First-principles data

orthorhombic IrMn [Pmma] was studied in LDA (remark: not the ground state; doubtful), where its density of states within about 0.2 eV of the Fermi level equals 0.857 states/eV per atom and its mean Fermi velocity equals 3.874 10⁵ m/s.

Within HSE06, cubic Al4P3N [P-43m] (remark: doubtful: it includes the strain energy of another functional's geometry) is found to have a formation energy of -0.7 eV per atom.

Within HSE06, orthorhombic Mo4GeSi7 [Pmm2] (remark: doubtful: it includes the strain energy of another functional's geometry) is found to have a formation energy of -0.5 eV per atom.

stannite HgCu2GeTe4 was studied in HSE06, where its calculated smallest direct gap equals 0.379 eV.

Within RS-DDH, SnSiO4 [Cmmm] is found to have a calculated smallest direct gap of 4.812 eV.

Within EAM (force field), hexagonal Cu2Ta [P6/mmm] is found to have a lowest optical phonon at the zone centre (negative if imaginary) of -27.84 cm⁻¹.

YSc2Rh3Ni6 [C2/m] was studied in r2SCAN+rVV10, where its formation energy equals -0.4 eV per atom.

tetragonal AlGa2PSb2 [I-4m2] was studied in r²SCAN, where its density equals 4.691 g/cm³, its mean distance to the nearest neighbour equals 2.538 Å, its lattice constant a equals 4.183 Å, its lattice constant c equals 17.84 Å and its mean distance from the Sb site to its 4 nearest neighbours equals 2.628 Å.

trigonal Cd4Hg2SeTe5 [P3m1] was studied in MACE-MPA-0 (machine-learned potential), where its volume equals 36 Å³ per atom.

wolframite-type MgMoO4 [P2/c] (-2.4% biaxial strain in the (001) plane) was studied in HISS, where its calculated band gap equals 4.7 eV. Experimentally, unstrained MgMoO4 (C2/m) has a band gap of 4.97 eV (single crystal, optical absorption edge).

laitakarite (Bi4Se2S) was studied in r2SCAN+rVV10, where its formation energy equals -0.3 eV per atom.

tetragonal In2LiAgSe4 [I-4] was studied in LDA, where its electron effective mass equals 0.10 electron masses.

Within PBEsol, trigonal ZnLiRbTe2 [P3m1] is found to have a hole mass (harmonic mean over directions) of 0.373 m_e, a shear modulus (Hill average) of 14.60 GPa, a Young's modulus (Hill average) of 36.85 GPa, an elastic constant C11 of 47.78 GPa and an elastic constant C12 of 17.53 GPa.

CaGa2Si2 [P-3m1] was studied in HSEsol+SOC, where its volume equals 21 Å³ per atom.

Within r2SCAN+rVV10, tetragonal ZnTaSi2 [P4/mmm] is found to have a volume of 15 Å³ per atom.

rhombohedral Zr3N4 [R-3m] was studied in PBEsol on HSE06 bands + SOC, where its electron mobility at 300 K (in the basal plane) equals 43.76 cm²/(V s), its electron mobility at 300 K (along c) equals 38.00 cm²/(V s), its hole mobility at 300 K (mean over directions) equals 211.2 cm²/(V s), its hole mobility at 300 K (in the basal plane) equals 204.8 cm²/(V s) and its hole mobility at 300 K (along c) equals 224.1 cm²/(V s).